At the SCAN level, ordered Hf$_{0.2}$Ti$_{0.8}$Se$_{2}$ (P$\bar{3}$m1) shows an electronic density of states near the Fermi level (within about 0.4 eV) of 0.226 states/eV per atom.

At the PBE level, Mo$_{6}$PtAl (Pm$\bar{3}$) (+1% uniaxial strain parallel to [001]) (remark: doubtful) shows an electronic density of states near the Fermi level (within about 0.2 eV) of 0.616 states/eV per atom.

According to PBE, Pb$_{2}$TiSnO$_{6}$ (P4/mmm) (constrained to the Ba$_{2}$TiSnO$_{6}$ lattice) has a calculated band gap of 1.9 eV.

According to PBEsol, Ni3Cu3InBi (Pm) (+1% biaxial strain in the (001) plane) has a calculated band gap of 0.0 eV.

According to LDA, ordered Mg$_{0.5}$Zn$_{0.5}$O (Pmn2$_{1}$) has a modulus of rigidity (Hill average) of 41.68 GPa and an E$_{VRH}$ of 114.1 GPa.

According to PW91, NaCa$_{2}$Nb$_{3}$O$_{10}$ (P4/mmm) (remark: doubtful) has a m$_{h}$* (harmonic average over directions) of 2.401 m0.

At the PBEsol level, tin monosulfide (Fm$\bar{3}$m) (constrained to the PbS lattice) shows a bulk modulus K of 44 GPa. As measured, unstrained SnS (alpha) has a bulk modulus of 36.6 GPa.

According to LDA, CdZnGeO$_{4}$ (Imma) has an electron band mass of 0.20 m0.

At the PBEsol level, ThP$_{2}$ (P4/nmm) shows an electronic density of states near the Fermi level (within about 0.2 eV) of 0.433 states/eV per atom.

At the PBEsol0 level, ordered Si$_{0.5}$Ge$_{0.5}$ (P3m1) (-1% (10$\bar{1}$0) biaxial strain) shows a calculated lowest direct bandgap of 2.075 eV.

At the r2SCAN level, roquesite (copper indium sulfide) shows a volume per atom of 21 Å³/atom. As measured, it has a volume of 21.22 Å³/atom (diffraction).

At the PW91 level, PtCoNiSi₆ (I4mm) (at 6 GPa) shows an electronic density of states near the Fermi level (within about 0.2 eV) of 0.132 states/eV per atom.